First-principles data

SrPt₂Cu₃ in P6/mmm | DFT-PBEsol | volume: 16.5 Å³/atom
ScAl3N4 in Pm, +2% biaxial strain in the (100) plane | PET-OMat-S+D3(BJ) (machine-learned potential) | volume: 11.5 Å³/atom
Rb₂PdS₂ in Immm, +1% [100] uniaxial strain | DFT-HSE06 | calculated smallest direct gap: 2.761 eV
NbZn₂Al in P4/mmm | DFT-r2SCAN | volume: 15.0 Å³/atom
ScAsO₃ in R3m | DFT-PBEsol | mean electronic relative permittivity: 4.084 | long-wavelength refractive index (mean over directions): 2.021 | birefringence (extraordinary less ordinary index): -0.138
TiVGe in I4/mmm | DFT-PBEsol | lowest optical phonon at the zone centre (negative if imaginary): 132.9 cm⁻¹
Cu₃C in R3̄c | MACE-MPA-0 (machine-learned potential) | shear modulus (Hill average): 30.48 GPa | Young's modulus (Hill average): 81.45 GPa | elastic constant C11: 112.5 GPa | elastic constant C12: 58.14 GPa | elastic constant C13: 70.63 GPa | elastic constant C33: 126.7 GPa
Ti2ZnAl3 in R-3m | DFT-HSE06 | formation energy: -0.36 eV/atom
Ti₂PdNi₃Al₂ in P4̄m2, strained +4.5% in shear between [001] and [100] | DFT-PBEsol | lowest optical phonon at the zone centre (negative if imaginary): 84.70 cm⁻¹
Rb₄I₃BrF₄ in Amm2, ε = +1.5% along [001], all other strain components zero | DFT-PBEsol | lowest optical phonon at the zone centre (negative if imaginary): 29.46 cm⁻¹ | mean electronic relative permittivity: 3.016 | long-wavelength refractive index (mean over directions): 1.737
ordered Sr₀.₅Ca₀.₅O₂ in C2, biaxial ε∥ = +1.5%, (001) plane | DFT-HSE06 | calculated smallest direct gap: 5.579 eV | energy relative to the unstrained cell: 2.405 meV/atom | mean in-plane stress, positive in tension: 2.094 GPa
BaMgAu₂Al₂ in P3̄m1 | AM05 | density of states within about 0.2 eV of the Fermi level: 0.447 states/eV per atom
GaAl₃P₃Sb in Cm | GFN1-xTB (tight binding) | volume: 22.4 Å³/atom
CdSnSiO₅ in C2/c, -2.4% [001] uniaxial strain | DFT-r2SCAN | energy relative to the unstrained cell: 4.204 meV/atom | uniaxial stress, positive in tension: -4.660 GPa
defect chalcopyrite MnGa₂S₄, biaxial ε∥ = -3%, (001) plane | DFT-HSE06 | strain normal to the (001) plane: 3.202 %
CsCl-type CoSi, biaxial ε∥ = -2.25%, (001) plane | MVS | density of states within about 0.2 eV of the Fermi level: 0.487 states/eV per atom | mean Fermi velocity: 3.208 10⁵ m/s | spin polarisation near the Fermi level: -52.57 % | largest spin moment on one atom: 0.737 μB
GaAlNP in R3m, biaxial ε∥ = +1%, (0001) plane | DFT-PBEsol | volume: 15.7 Å³/atom
Ga5N4P in Imm2 | DFT-r2SCAN | density: 5.633 g/cm³ | mean distance to the nearest neighbour: 1.989 Å | lattice constant a: 3.311 Å | lattice constant b: 16.68 Å | lattice constant c: 4.649 Å | mean distance from the Ga site to its first shell of neighbours: 2.008 Å
InGaB₂N₄ in Amm2 | TASK | calculated band gap: 2.72 eV
Al3P2As in P3m1 | PBEsol on HSE06 bands with spin–orbit coupling | hole mobility at 300 K (in the basal plane): 222.5 cm²/(V s) | hole mobility at 300 K (along c): 24.64 cm²/(V s) | hole mobility at 300 K (in the strained plane, on average): 222.5 cm²/(V s) | hole mobility at 300 K (normal to the strained plane): 24.64 cm²/(V s)
CrTiSi₃C₅ in P3m1, biaxial ε∥ = +1%, (0001) plane | DFT-HSE06 | magnetic moment: 0.20 μB/atom
Sr3Ca3GeO8 in C2/m, +3% biaxial strain in the (001) plane | DFT-r2SCAN | static dielectric constant: 19.3
KNa₂POS₃ in Cm, at 1.5 gigapascals | DFT-PBEsol (remark: doubtful: it relaxed to a cell whose proportions differ from the given one's by over 8%) | volume: 19.7 Å³/atom
BaLaF₅ in C2/c | r2SCAN+SOC | volume: 16.5 Å³/atom
CsCl-type TiCu, same cell size and shape as TiRu | DFT-HSE06 | magnetic moment: 0.60 μB/atom
RaCd2Sb2 in P-3m1 | r2SCAN-L (remark: doubtful: the gap is so narrow that the bands may be crossed or inverted) | calculated smallest direct gap: 0.161 eV
Pb₂SnSe₂Te in P3̄m1, biaxial ε∥ = +4.5%, (101̄0) plane | TM | energy relative to the unstrained cell: 24.57 meV/atom | mean in-plane stress, positive in tension: 2.865 GPa
K₂Li₂ZrSe₄ in C2/m | DFT-PBEsol | elastic Debye temperature: 265.1 K
K₂YBiS₄ in P2/m | DFT (LDA) | volume: 24.8 Å³/atom
MgAl₂O₄ spinel, biaxial ε∥ = -3%, (110) plane | DFT-r2SCAN | volume: 9.0 Å³/atom [observed: unstrained MgAl2O4 (Fd-3m): volume = 9.42 Å³/atom (diffraction)]
Zn₂GeTe₄ in I4̄2m, +0.75% [100] uniaxial strain | MACE-MPA-0+D3(BJ) (machine-learned potential) (remark: without LO-TO splitting) | highest zone-center phonon: 213 cm-1
Mo₂SSeTe₂ in R3m, biaxial ε∥ = +1.2%, (0001) plane | r2SCAN+rVV10 | calculated band gap: 0.34 eV